Calculations on an In1 La2 O6 Sc1(010) slab in No. 14 (5.7-Å-thick slab) with PBEsol yield an ionization energy of 4.99 eV.
Calculations on a slab model of the (100) surface of Fr2 I4 Sn1 (film thickness ~9 Å, plane indexed on the ordered lattice, Cl replacing the outermost I atoms) with HISS yield an ionization energy of 5.01 eV.
With BLYP, we obtain for a Cd4 Hg1 S3 Te2(010) slab in No. 8 (8.6-Å-thick slab) an ionization energy of 5.12 eV.
Calculations on the (11-20) surface of CaBi2O6 in P-31m (8.3 Å film) with HISS yield an ionization energy of 8.98 eV.
As measured, S1 Sn1 (Pnma) has an ionisation energy of 4.71 eV (single crystal, (100) face, XPS valence band edge and secondary electron cutoff). Calculations on a S1 Sn1(100) slab in No. 87 (11.1-Å-thick slab) with r²SCAN+rVV10 yield an ionization energy of 5.38 eV.
Calculations on the (110) surface of Pb2CdSeTe2 in C2/m (12.5 Å film) with r2SCAN yield an ionization energy of 4.99 eV.
With HSE06, we obtain for a Ge5 Si1(100) slab in No. 11 (13.8 Å layer with hydrogen surface passivation) an ionization energy of 4.78 eV.
Calculations on a Be1 Hg3 S4(100) slab in No. 121 (11.2-Å-thick slab) with r²SCAN+D3(BJ) yield an ionization energy of 6.52 eV.
With PBEsol, we obtain for a Cl2 I1 Na1(10$\bar{1}$0) slab in No. 194 (15.2-Å-thick slab) an ionization energy of 6.01 eV.
Calculations on an Au2 S4 Sn1 Sr1(010) slab in No. 23 (19.0-Å-thick slab) with r²SCAN-L yield an ionization energy of 5.47 eV.
Calculations on a Ca2 Sr1 Te3(001) slab in No. 71 (6.8-Å-thick slab) with LDA yield an ionization energy of 4.18 eV.
With LDA+U, we obtain for an ultrathin sheet of Br4 Cr1 Li1 in No. 10 (1L nanosheet) an ionization energy of 6.65 eV.